DFT results

La2AuSi3 (P-6m2) by MS1 → volume per atom 22.3 Å3/atom
CaMgIn2 (Fm-3m) by SevenNet-0 (machine-learned potential) → volume per atom 26.0 Å3/atom
half-Heusler MgPtSb by r2SCAN → volume per atom 20.7 Å3/atom
half-Heusler VCoGe by HSE06 → volume per atom 13.4 Å3/atom
LaScAu2Ga2 (C2/m) by r2SCAN → volume per atom 21.0 Å3/atom
palladium monoselenide (PdSe) (P42/mmc), under an applied pressure of 3 GPa by LDA → volume per atom 20.2 Å3/atom; vs experiment: PdSe (P42/mbc) at ambient pressure: volume 19.50 Å³/atom (153 K, diffraction)
La3Au3SbP2H3 (R3) by LDA → volume per atom 17.8 Å3/atom
CdZn4Se5 (R3m) by HSE06 → volume per atom 24.3 Å3/atom
Ba2CaO3 (Immm) by r2SCAN → volume per atom 18.7 Å3/atom
coesite (silicon dioxide) (C2/c), +1.2% isotropic strain within the (100) plane by BKS (force field) → volume per atom 11.8 Å3/atom; vs experiment: unstrained SiO2 (C2/c): volume 11.39 Å³/atom (diffraction)
Sr2AuN (R-3m) by r2SCAN → volume per atom 24.2 Å3/atom; vs experiment: Sr2AuN (Cmcm): volume 23.61 Å³/atom (diffraction)
VCr7 (I4/mmm) by HSE03 → volume per atom 11.3 Å3/atom
Ti2TaAl9 (Fmmm) by BEEF-vdW → volume per atom 15.9 Å3/atom
MgY2Ag (P4/mmm) by LDA → volume per atom 23.5 Å3/atom
Sr2CrNbO6 (C2/m) by HSE12 (remark: not the ground state) → volume per atom 12.1 Å3/atom
SrH4O2Br2 (C2/m) by MACE-MPA-0 (machine-learned potential) (remark: doubtful: it relaxed to a cell whose proportions differ from the given one's by over 8%) → volume per atom 21.1 Å3/atom
LiPd2Cu9 (P-3m1) by PET-OMat-S (machine-learned potential) → volume per atom 12.5 Å3/atom
Zr3Rh2AuAl3 (P-62m) by PET-MAD-S 1.6 (machine-learned potential) → volume per atom 17.6 Å3/atom
mercury oxide (HgO) (P3221), +4.5% isotropic strain within the (11-20) plane by BLYP+D3 → volume per atom 17.3 Å3/atom; vs experiment: unstrained HgO (Imm2): volume 16.13 Å³/atom (diffraction)
RbKCaO2 (I4mm) by r2SCAN → volume per atom 24.9 Å3/atom
InBiO2 (P63/mmc) by PET-OMat-S (machine-learned potential) → volume per atom 17.4 Å3/atom
β-Sn (I41/amd), +3% uniaxial strain along [110] by optB88-vdW → volume per atom 28.8 Å3/atom; vs experiment: unstrained Sn (I41/amd): volume 27.06 Å³/atom (298 K, diffraction)
AgAlSe2 (Pmn21) by r2SCAN → volume per atom 24.9 Å3/atom; vs experiment: AgAlSe2 (I-42d): volume 23.83 Å³/atom (diffraction)
1T-platinum(IV) sulfide by rev-vdW-DF2 → volume per atom 18.6 Å3/atom; vs experiment: volume 18.26 Å³/atom (diffraction)